P2O3 (R3m) was studied in HSE06+D3 (remark: doubtful: two programs disagree under rVV10), where its length of lattice vector c equals 12.38 Å. B2 Fe5 Si1 (I4/mcm) (uniaxial strain ε = +1.6% along [100]) was studied in r²SCAN, where its length of lattice vector c equals 10.22 Å, its density ρ equals 6.872 g/cm³, its avg. NN distance r_NN equals 2.103 Å, its min. B–1NN distance equals 1.851 Å, its longest B–X distance (X = first-shell neighbor) equals 2.255 Å and its average transverse strain equals -0.485 %. In experiments on unstrained B2 Fe5 Si1 (tetragonal Cr5B3 type, I4/mcm), a = 5.541, c = 10.339 Å (20 K, powder XRD). Within r²SCAN, K3Mg2F7 (I4/mmm) (remark: doubtful: two programs disagree under PBEsol) is found to have a length of lattice vector c of 21.04 Å. Within r²SCAN, WNi8 (I4/mmm) (+1.2% uniaxial strain along [100]) is found to have a length of lattice vector c of 3.505 Å, a density ρ of 10.98 g/cm³, an avg. NN distance r_NN of 2.482 Å, a min. W–1NN distance of 2.494 Å, a longest W–X distance (X = first-shell neighbor) of 2.522 Å and an average transverse strain of -0.375 %. Al1 C2 Hf4 Ru1 (P6̄m2) was studied in r²SCAN (remark: doubtful), where its length of lattice vector c equals 14.01 Å. Within r²SCAN, As4 Be1 Cd1 Pb2 (I4̄) (uniaxial strain ε = -3.6% along [110]) is found to have a length of lattice vector c of 12.29 Å, a density ρ of 6.654 g/cm³, an avg. NN distance r_NN of 2.420 Å, a min. Cd–1NN distance of 2.621 Å, a longest Cd–X distance (X = first-shell neighbor) of 2.625 Å and an average transverse strain of 0.957 %. Pd2 Ti1 (I4/mmm) (uniaxial strain ε = +3% along [100]) was studied in r²SCAN, where its length of lattice vector c equals 8.713 Å, its density ρ equals 9.477 g/cm³, its avg. NN distance r_NN equals 2.670 Å, its min. Pd–1NN distance equals 2.670 Å, its longest Pd–X distance (X = first-shell neighbor) equals 3.346 Å and its average transverse strain equals -1.633 %. Measurements on unstrained Pd2 Ti1 (MoSi2 type, I4/mmm) find a = 3.24, c = 8.48 Å. Within HSE06, α-cristobalite germanium dioxide (P4₁2₁2) (+0.8% isotropic strain within the (100) plane) is found to have a length of lattice vector c of 7.276 Å, a density ρ of 3.655 g/cm³, an avg. NN distance r_NN of 1.736 Å, a min. Ge–1NN distance of 1.736 Å, a longest Ge–X distance (X = first-shell neighbor) of 1.739 Å and a perpendicular strain ε_⊥ along the (100) normal of -0.176 %. In experiments on unstrained GeO2 (phase not stated), the density is 4.228 g/cm³ (given as specific gravity). In experiments on unstrained GeO2 (α-cristobalite type, P41212), a = 4.99, c = 7.06 Å. Within r²SCAN, Cu2 Rh1 Ti1 (I4/mmm) (uniaxial strain ε = +1.5% along [100]) is found to have a length of lattice vector c of 8.118 Å, a density ρ of 8.833 g/cm³, an avg. NN distance r_NN of 2.537 Å, a min. Cu–1NN distance of 2.537 Å, a longest Cu–X distance (X = first-shell neighbor) of 2.724 Å and an average transverse strain of -0.613 %. Ge1 Si1 (P4̄m2) (+0.5% isotropic strain within the (100) plane) was studied in HSE06, where its length of lattice vector c equals 11.13 Å, its density ρ equals 3.890 g/cm³, its avg. NN distance r_NN equals 2.394 Å, its min. Ge–1NN distance equals 2.405 Å, its longest Ge–X distance (X = first-shell neighbor) equals 2.444 Å and its perpendicular strain ε_⊥ along the (100) normal equals -0.199 %. Within GGA-PBEsol, Cu4Sn2BiSb (F222) (remark: doubtful: the cell's symmetry or starting geometry may have kept it from a lower structure) is found to have a length of lattice vector c of 10.75 Å. stannite-type Cu₂HgGeS₄ (uniaxial strain ε = -2% along [100]) was studied in HSE06, where its length of lattice vector c equals 10.68 Å, its density ρ equals 5.461 g/cm³, its avg. NN distance r_NN equals 2.300 Å, its min. Cu–1NN distance equals 2.325 Å, its longest Cu–X distance (X = first-shell neighbor) equals 2.327 Å and its average transverse strain equals 0.795 %. When unstrained Cu2HgGeS4 (I-42m) is measured, a = 5.48, c = 10.532 Å (powder X-ray diffraction). When unstrained Cu2HgGeS4 (stannite, I-42m) is measured, the density is 5.53 g/cm³ (300 K, X-ray). Within r²SCAN, C1 Ge4 Si3 (R3m) (+3% isotropic strain within the (112̄0) plane) is found to have a length of lattice vector c of 38.06 Å, a density ρ of 4.043 g/cm³, an avg. NN distance r_NN of 2.236 Å, a min. Ge–1NN distance of 2.241 Å, a longest Ge–X distance (X = first-shell neighbor) of 2.527 Å and a perpendicular strain ε_⊥ along the (112̄0) normal of -1.379 %. Ca1 Fe1 Ge2 Ir1 (I4̄m2) (-0.75% isotropic strain within the (100) plane) was studied in r²SCAN, where its length of lattice vector c equals 10.63 Å, its density ρ equals 8.260 g/cm³, its avg. NN distance r_NN equals 2.583 Å, its min. Fe–1NN distance equals 2.445 Å, its longest Fe–X distance (X = first-shell neighbor) equals 2.459 Å and its perpendicular strain ε_⊥ along the (100) normal equals 0.666 %. Sb₂Te₃ (antimony telluride) (R3̄m) (+0.75% isotropic strain within the (101̄0) plane) was studied in r2SCAN+D3(BJ), where its length of lattice vector c equals 59.35 Å, its density ρ equals 6.567 g/cm³, its avg. NN distance r_NN equals 3.015 Å, its min. Sb–1NN distance equals 2.972 Å, its longest Sb–X distance (X = first-shell neighbor) equals 3.195 Å and its perpendicular strain ε_⊥ along the (101̄0) normal equals -0.735 %. Experimentally, unstrained Sb2Te3 (rhombohedral, R-3m) has a density of 6.5 g/cm³. Within r²SCAN, Co4 Ni4 Pt1 (I4/mmm) (uniaxial strain ε = +1.2% along [100]) is found to have a length of lattice vector c of 3.540 Å, a density ρ of 10.91 g/cm³, an avg. NN distance r_NN of 2.429 Å, a min. Ni–1NN distance of 2.430 Å, a longest Ni–X distance (X = first-shell neighbor) of 2.625 Å and an average transverse strain of -0.362 %. Within r2SCAN+rVV10, O6 Pb3 Sn1 (R3) (remark: doubtful: two programs disagree under rev-vdW-DF2) is found to have a length of lattice vector c of 18.36 Å. Within HSE06, F6 Hf1 In1 Na1 (P312) (+2% isotropic strain within the (101̄0) plane) is found to have a length of lattice vector c of 5.854 Å, a density ρ of 4.059 g/cm³, an avg. NN distance r_NN of 2.124 Å, a min. In–1NN distance of 2.820 Å, a longest In–X distance (X = first-shell neighbor) of 2.910 Å and a perpendicular strain ε_⊥ along the (101̄0) normal of -1.818 %. Within HSE06+D3, GaS (gallium(II) sulfide) (R3̄m) (+1% isotropic strain within the (101̄0) plane) is found to have a length of lattice vector c of 23.95 Å, a density ρ of 3.775 g/cm³, an avg. NN distance r_NN of 2.326 Å, a min. Ga–1NN distance of 2.326 Å, a longest Ga–X distance (X = first-shell neighbor) of 2.452 Å and a perpendicular strain ε_⊥ along the (101̄0) normal of -0.590 %. In experiments on unstrained GaS (3-layer polytype, R-3m), a = 3.605, c = 23.45 Å (powder X-ray diffraction). In experiments on unstrained GaS (P63/mmc), the density is 3.86 g/cm³ (298 K). Within r²SCAN, Mo1 Ni8 V1 (P4/m) (uniaxial strain ε = -1.6% along [100]) is found to have a length of lattice vector c of 3.512 Å, a density ρ of 9.293 g/cm³, an avg. NN distance r_NN of 2.469 Å, a min. Ni–1NN distance of 2.456 Å, a longest Ni–X distance (X = first-shell neighbor) of 2.544 Å and an average transverse strain of 0.628 %. Within GGA-PBEsol, Zr2Ag5 (I4/mmm) (remark: doubtful) is found to have a length of lattice vector c of 28.25 Å. Within GGA-PBEsol, Co8 Cr1 (I4/mmm) (uniaxial strain ε = +2.4% along [100]) (remark: doubtful) is found to have a length of lattice vector c of 3.420 Å, a density ρ of 9.143 g/cm³, an avg. NN distance r_NN of 2.451 Å, a min. Co–1NN distance of 2.450 Å, a longest Co–X distance (X = first-shell neighbor) of 2.514 Å and an average transverse strain of -0.604 %. Within r²SCAN, C1 Ge3 Si2 (P3m1) (-1% isotropic strain within the (101̄0) plane) is found to have a length of lattice vector c of 18.30 Å, a density ρ of 4.413 g/cm³, an avg. NN distance r_NN of 2.177 Å, a min. Ge–1NN distance of 2.010 Å, a longest Ge–X distance (X = first-shell neighbor) of 2.434 Å and a perpendicular strain ε_⊥ along the (101̄0) normal of 0.578 %. Within HSE06, chalcopyrite-type CuPN₂ (-0.8% isotropic strain within the (100) plane) is found to have a length of lattice vector c of 7.558 Å, a density ρ of 5.359 g/cm³, an avg. NN distance r_NN of 1.753 Å, a min. N–1NN distance of 1.633 Å, a longest N–X distance (X = first-shell neighbor) of 1.635 Å and a perpendicular strain ε_⊥ along the (100) normal of 0.781 %. Experiment gives unstrained CuPN2 (I-42d) a = 4.503, c = 7.616 Å (powder X-ray diffraction).